Simulation summary

HSEsol run on Mg₂Si (Fm3̄m) (remark: without LO-TO splitting) finished: highest Γ-point phonon frequency = 287 cm^-1; vs expt.: highest zone-centre phonon 267 cm⁻¹ (at 300 K)
r2SCANh run on thortveitite-type Cd2As2O7 (C2/m) (remark: without LO-TO splitting) finished: highest Γ-point phonon frequency = 965 cm^-1
r2SCAN+U run on TiV3O9 (C2/m) (remark: without LO-TO splitting) finished: highest Γ-point phonon frequency = 1076 cm^-1
r2SCAN run on ZrSnO₄ (Cmmm) (remark: without LO-TO splitting) finished: highest Γ-point phonon frequency = 765 cm^-1
r2SCAN run on wurtz-stannite Cu₂MnSiS₄ (remark: without LO-TO splitting) finished: highest Γ-point phonon frequency = 512 cm^-1
r2SCANh run on BaTi5O11 (P21/c) (remark: without LO-TO splitting) finished: highest Γ-point phonon frequency = 859 cm^-1
PBE0 run on tetragonal DyNbO₄ (remark: without LO-TO splitting) finished: highest Γ-point phonon frequency = 824 cm^-1
r2SCAN run on Li12ZnNb14O42 (P1) (remark: without LO-TO splitting) finished: highest Γ-point phonon frequency = 901 cm^-1
r2SCAN run on LuGaO3 (P63cm) (remark: without LO-TO splitting) finished: highest Γ-point phonon frequency = 715 cm^-1
HSE06+D3 run on NaOCN (R3m) (remark: without LO-TO splitting) finished: highest Γ-point phonon frequency = 2319 cm^-1
r2SCAN+U run on MgV₂O₅ (Cmcm) (remark: without LO-TO splitting) finished: highest Γ-point phonon frequency = 1023 cm^-1; vs expt.: highest zone-centre phonon 1002 cm⁻¹ (Raman scattering)
r2SCAN run on SrLu₂O₄ (Pnma) (remark: without LO-TO splitting) finished: highest Γ-point phonon frequency = 621 cm^-1
r2SCANh run on Ga3AlO6 (R-3) (remark: without LO-TO splitting) finished: highest Γ-point phonon frequency = 756 cm^-1
r2SCAN0 run on Ba₃TiO₅ (I4/mcm) (remark: without LO-TO splitting) finished: highest Γ-point phonon frequency = 805 cm^-1
HSE06 run on Cu₂ZnSiTe₂Se₂ (C2) (remark: without LO-TO splitting) finished: highest Γ-point phonon frequency = 398 cm^-1
r2SCAN+U run on SrV₃O₇ (Pmmn) (remark: without LO-TO splitting) finished: highest Γ-point phonon frequency = 1018 cm^-1
r2SCAN run on scheelite-type ThGeO₄ (remark: without LO-TO splitting) finished: highest Γ-point phonon frequency = 774 cm^-1
r2SCAN+rVV10 run on BaCaF₄ (Cmc2₁) (remark: without LO-TO splitting) finished: highest Γ-point phonon frequency = 446 cm^-1
r2SCAN+D4 run on GaS₂ (P1̄) (remark: without LO-TO splitting) finished: highest Γ-point phonon frequency = 475 cm^-1
r2SCANh run on TiSn₂O₆ (P4₂/mnm) (remark: without LO-TO splitting) finished: highest Γ-point phonon frequency = 793 cm^-1
HSE06 run on PbTi₂O₆ (C2/m) (remark: without LO-TO splitting) finished: highest Γ-point phonon frequency = 751 cm^-1
r2SCANh run on GeSiS₄ (I4̄) (remark: without LO-TO splitting) finished: highest Γ-point phonon frequency = 534 cm^-1
r2SCAN+U run on Ba₂VO₄ (P2₁/c) (remark: without LO-TO splitting) finished: highest Γ-point phonon frequency = 762 cm^-1
r2SCANh run on ZnMoN₂ (P6₃mc) (remark: without LO-TO splitting) finished: highest Γ-point phonon frequency = 894 cm^-1